M-type LuO4Ta, ε = -1.5% along [001], all other strain components zero / r2SCAN / E_strain 3.107 meV atom⁻¹ / uniaxial tensile stress (negative in compression) -5.697 GPa
ordered Ga0.75Al0.25Sb (Amm2), +2.4% [001] uniaxial strain / r2SCAN / average volume per atom 29.3 A^3/atom
Al2CuTi (P4mm) / PET-OMat-S (machine-learned potential) / formation energy from the elements -0.21 eV/atom
Mg5Y3 (I4/mmm) / vdW-DF2 / formation energy from the elements -0.09 eV/atom
AlAs2In3Sb2 (Cmm2) / PET-OMAD-S (machine-learned potential) / formation energy from the elements -0.15 eV/atom
Ge2S3SeSn2 (Cm), -2% biaxial strain parallel to (001) / r2SCAN (remark: doubtful: it relaxed to a cell whose proportions differ from the given one's by over 8%; without LO-TO splitting) / highest Γ-point phonon frequency 249 cm⁻¹
Al2O4Sr (Fd-3m) / r2SCAN+rVV10 / average volume per atom 11.5 A^3/atom; vs measured: Al2O4Sr (P21): volume 13.71 Å³/atom (diffraction)
Y2BiSbS6 (Pm) / PBEsol (remark: doubtful) / hole effective mass mh* harmonically averaged over directions 0.641 m0
NO2 (P-1), pressurized to 4 GPa / r2SCAN+D3(BJ) / calculated energy band gap 2.47 eV
ordered WSe0.25Te1.75 (Cm), -0.8% [001] uniaxial strain / r2SCAN+rVV10 / average volume per atom 25.0 A^3/atom
CaO2Pb (Pnma), pressurized to 8 GPa / PET-OMat-S+D3(BJ) (machine-learned potential) / average volume per atom 15.3 A^3/atom
CaO6Sb2Sn (R3) / HSE06 / calculated energy band gap 4.35 eV
Ba2WO5 (Pnma), +3% uniaxial strain along [001], other dimensions held / PBEsol (remark: without LO-TO splitting) / highest Γ-point phonon frequency 820 cm⁻¹
V2Co3Ni (Cmmm) / MS-PBEl / average volume per atom 10.9 A^3/atom
AuPSr2 (R3m) / BLYP / formation energy from the elements -1.11 eV/atom
Mn2Ti (I4/mmm) / MS-B86bl / electronic DOS in a window of about ±0.2 eV centered on the Fermi energy 0.673 states/eV per atom / mean Fermi speed 2.930 10⁵ m/s
Hf2SnS5Se (P3m1) / rVV10 / C13 12.43 GPa / C33 39.26 GPa / C44 9.70 GPa / ν_VRH 0.246
HfPd6In (P4/mmm) / HSE06 / average volume per atom 15.9 A^3/atom
Al2As3In2P (Pmm2) / MS1 / average volume per atom 25.1 A^3/atom
Co2SnZr2 (Cmmm) / MACE-MPA-0 (machine-learned potential) / modulus of rigidity (Hill average) 48.27 GPa / polycrystalline Young's modulus (Hill) 126.0 GPa / ν_VRH 0.305 / vL (polycrystal) 4.684 km/s / S-wave velocity of the polycrystalline material 2.481 km/s / Debye temperature from elastic wave velocities 316.5 K
CoFe2 (I4/mmm), pressurized to 16 GPa / HSE06 / electronic DOS in a window of about ±0.2 eV centered on the Fermi energy 0.235 states/eV per atom / spin polarisation in the vicinity of the Fermi level -4.78 % / largest single-site spin moment (m_max) 3.089 μB
CoNb2Ru (P4/mmm) / PBEsol / lowest zone-center optical phonon frequency (negative if imaginary) 112.4 cm⁻¹
CuTiW (P4/nmm) / PET-OMat-S (machine-learned potential) (remark: without LO-TO splitting) / highest Γ-point phonon frequency 280 cm⁻¹
CInMo2 (P-6m2) / PBEsol / average volume per atom 14.1 A^3/atom